trigonal Mg3CdZn2O6 (P3m1, trigonal) by WC -> computed band gap 0.62 eV
orthorhombic AlCu (Cmmm, orthorhombic) by HSE06 -> volume 15.2 Å³/atom; vs lab value: AlCu (C2/m): volume = 14.03 Å³/atom (diffraction)
tetragonal Fe8Ga (I4/mmm, tetragonal) by PBEsol -> elastic constant C13 149.4 GPa, elastic constant C33 292.6 GPa, elastic constant C44 142.2 GPa, largest spin moment on one atom 2.176 μB, Poisson's ratio (Hill average) 0.279, longitudinal speed of sound in a polycrystal 6.083 km/s
trigonal SnV3CGe3 (P3m1, trigonal), on the lattice of SnSi3CGe3 by PBEsol+SOC -> net moment 0.30 μB/atom
tetragonal Ti4MoCu3 (P4/mmm, tetragonal) by SevenNet-l3i5 (machine-learned potential) -> lowest optical phonon at the zone centre (negative if imaginary) 73.92 cm⁻¹
orthorhombic AlBAsSb (Pmm2, orthorhombic) by r²SCAN (remark: without LO-TO splitting) -> top optical phonon 566 cm-1
tetragonal AlZr2Au3 (P4/mmm, tetragonal), on the lattice of MgZr2Au3 by PBEsol -> density of states within about 0.2 eV of the Fermi level 0.722 states/eV per atom, Drude plasma energy (mean over directions) 6.220 eV, Drude plasma energy (in the basal plane) 6.794 eV, resistivity times mean free path, ρλ (mean over directions) 8.601 10⁻¹⁶ Ω m², resistivity times mean free path, ρλ (in the basal plane) 7.087 10⁻¹⁶ Ω m², resistivity times mean free path, ρλ (along c) 15.02 10⁻¹⁶ Ω m²
monoclinic PdAuZn10 (C2/m, monoclinic) by HSE06 -> energy of formation -0.18 eV/atom